Simulation summary

Compound, Space group, experiment, Theory, Remark, Formation energy from the elements [eV atom⁻¹]
Co2CuSn, Fm-3m, -, r2SCAN meta-GGA, -, 0.21
MgZrO3 (magnesium zirconate), P4mm, -, MACE-MPA-0 (machine-learned potential), -, -2.91
AgAl2Ba2O6, C2/m, -, r2SCAN meta-GGA, -, -2.62
Co5In6Ni, Cmmm, -, PET-OMat-S (machine-learned potential), -, 0.10
Ag4BiNi4, I4/mmm, -, HSE06 hybrid DFT, doubtful, 0.12
GaAsO4, C2221, GaAsO4 (P3121): formation enthalpy = -240.6 kcal/mol (298 K), r2SCAN meta-GGA, -, -1.65
LaSb2 (lanthanum diantimonide), Cmmm, "LaSb2 (Cmce): formation enthalpy = -276 kJ/mol (300 K, direct-reaction isoperibol calorimetry)", SevenNet-l3i5 (machine-learned potential), -, -0.87
B4Co2Ti, Immm, -, RPA@r2SCAN, -, -0.55
C3Hf4O, Cmmm, -, HSE06 hybrid DFT, doubtful: it includes the strain energy of another functional's geometry, -1.56
Cu2SnZr, P63/mmc, -, SCAN, doubtful: it includes the strain energy of another functional's geometry, -0.38
ordered Hg0.5Zn0.5S0.25Te0.75, R3m, -, r2SCAN meta-GGA, -, -0.35
AgBiS2 (silver bismuth sulfide), R-3m, "AgBiS2 (phase not stated): formation enthalpy = -118.6 kJ/mol, or -0.3073 eV/atom (298 K, EMF)", DFT (PBEsol), -, -0.26
FeGa, Pm-3m, -, DFT (PBEsol), -, -0.14
Cl5La2NNa2, I4/mmm, -, r2SCAN+rVV10, doubtful: it includes the strain energy of another functional's geometry, -1.98
Cl6InTi, R-3, -, HSE06 hybrid DFT, -, -1.37
Ga4O12ScY3, Pm, -, MACE-MPA-0 (machine-learned potential), -, -2.83